Simulation summary

Calculations on Ru3Al4 [R-3m] with vdW-DF-C09 (remark: doubtful: it includes the strain energy of another functional's geometry) yield a heat of formation of -0.42 eV/atom.
With SCAN+rVV10, we obtain for SnPtS4 [No. 12] a heat of formation of -0.57 eV/atom.
Calculations on LiTiPtGa [No. 129] with GGA-PBEsol yield a mean atomic volume of 14.7 Å^3/atom.
Calculations on Ta4ZrFe5 [No. 123] (at 6 GPa) with r²SCAN yield a total magnetic moment per atom of 0.42 Bohr magnetons per atom.
Experiment gives C28H12F4N4O2S2 (P-1) at ambient pressure a volume of 11.58 Å³/atom (298 K, diffraction). Calculations on C28H12F4N4O2S2 [P-1] (at 3 GPa) with r²SCAN+D3(BJ)-ATM yield a mean atomic volume of 9.6 Å^3/atom.
Calculations on Na5AgAs2S8 [Pm] (+1.5% uniaxial strain along [010]) with r²SCAN yield a mean atomic volume of 25.9 Å^3/atom.
Calculations on Ga4TeSe3 [R3m] with PBEsol+D3 (remark: doubtful: it includes the strain energy of another functional's geometry) yield a heat of formation of -0.50 eV/atom.
With HSE, we obtain for Li2MgI4 [No. 65] a conduction-band effective mass of 0.45 m0.
Calculations on CsCdIrCl6 [No. 149] with vdW-DF-cx yield a calculated E_gap of 2.22 eV.
Calculations on Ba2AuP [No. 160] with GGA-PBEsol yield a conduction-band effective mass of 0.39 m0.
With r²SCAN, we obtain for FeCo2Rh [No. 119] (remark: doubtful) a mean atomic volume of 12.1 Å^3/atom.
Calculations on InGaO3 [No. 169] (-3% uniaxial strain along [0001]) with PET-MAD-S 1.6 (machine-learned potential) yield a strain energy of 3.427 meV/atom and a uniaxial stress (+ tensile, − compressive) of -2.200 GPa.
Calculations on CrGeO3 [No. 51] (spins alternating (100) planes) with rVV10 yield a volumetric mass density of 4.582 g/cc and a mean nearest-neighbour distance of 1.855 angstrom.
Measurements on BiF3 (cubic, Fm-3m) find a density of 8.3 g/cm³ (298 K). With HSE, we obtain for BiF3 [P63/mmc] a lattice parameter a of 4.086 angstrom, a unit cell dimension c of 7.166 angstrom, a volumetric mass density of 8.525 g/cc and a mean nearest-neighbour distance of 2.349 angstrom.
With PET-OMAD-S (machine-learned potential), we obtain for CsCl-type ScAg (remark: without LO-TO splitting) a highest Γ-point phonon frequency of 171 cm-1.
With r²SCAN, we obtain for SrNiCoSn2 [P4/nmm] (+1% biaxial strain in the (001) plane) a DOS within ~0.2 eV of E_F of 0.819 states/eV per atom, a strain energy of 0.898 meV/atom and a direction-averaged in-plane stress σ_ip (positive for tension) of 0.871 GPa.
With LDA, we obtain for BaSrMnSbO6 [F-43m] (remark: doubtful: it includes the strain energy of another functional's geometry) a heat of formation of -2.53 eV/atom.
Calculations on FeTi2Ga2 [P4/mbm] (+3% biaxial strain in the (001) plane, other dimensions held) with PET-OMat-S (machine-learned potential) yield a strain energy of 20.02 meV/atom and a direction-averaged in-plane stress σ_ip (positive for tension) of 6.683 GPa.
Calculations on BaBi2HfO6 [No. 146] (+1.5% shear strain between [0001] and [1-100]) with GGA-PBEsol (remark: doubtful) yield a conduction-band effective mass of 0.84 m0.
With SCAN+rVV10, we obtain for Pd2Pb [No. 194] a mean atomic volume of 17.6 Å^3/atom.
With r²SCAN, we obtain for RbMgCrF6 [P312] a C44 of 16.47 GPa, a largest on-site spin moment of 2.852 μ_B, a ν_VRH of 0.310, a longitudinal sound velocity v_l (polycrystalline) of 4.572 km s⁻¹, a polycrystalline shear wave velocity of 2.398 km s⁻¹ and a θ_D^el of 317.3 K.
Calculations on Sn2Se3Te [P3m1] with r²SCAN+rVV10 yield a DOS within ~0.2 eV of E_F of 0.496 states/eV per atom.
With r²SCAN, we obtain for K3AsP2 [C2/c] (remark: doubtful) a hole eff. mass (directional harmonic avg.) of 2.456 m0.
With rev-vdW-DF2, we obtain for Ge6TiTe8 [R-3] a heat of formation of -0.12 eV/atom.